DFT results

r2SCAN+rVV10 gives Bi2 Hf1 O4 S1 (P4/mmm) a density of 9.77 g/cm³, an energy above competing phases of 56 meV/atom and a cohesive energy of 5.37 eV/atom.

r2SCAN+rVV10 predicts that Br3 Mg1 Na1 (R-3) has a volume of 26.8 Å³/atom.

r2SCAN meta-GGA predicts that TaP (I41md) has a bulk modulus of 215 GPa. Measurements on TaP (I41md) find a bulk modulus of 225 GPa (synchrotron XRD in a diamond anvil cell).

r2SCAN with independent particles and HSE06's gap, where absorption reaches 1 per μm predicts that Li2Nb4O11 (R3c) (gap: HSE06, wavelength: 589, thickness: 500) (remark: by direct transitions alone, 0.24 eV above the indirect gap) has a photon energy at which absorption reaches 1 per μm of 4.56 eV.

r2SCAN meta-GGA predicts that O6 Ti1 V2 (P42/mnm) has a calculated least direct gap of 0.08 eV.

r2SCAN+U gives AgNiVO4 (Pnma) a shear modulus of 42 GPa and a Young's modulus of 114 GPa.

r2SCAN meta-GGA gives Er1 Ni6 Si4 (P-6m2) a volume of 12.3 Å³/atom.

G0W0 with spin-orbit coupling gives Ta1 Te6 Tl1 W2 (P-62m) a calculated band gap of 0.69 eV.